Computed values

the Bethe-Salpeter equation for an X-ray absorption spectrum (on r²SCAN's bands) predicts that PrP3O9·5H2O (#2) (remark: at one of P's 3 sites) has a cross-section at the first peak of the P K edge by the Bethe-Salpeter equation of 0.74 Mb. DFT-HSE06 predicts that RbNTeO3F4 (#2) has a volume of 17.5 Å³/atom. In the lab, RbNTeO3F4 (P1) shows a volume of 16.37 Å³/atom (diffraction).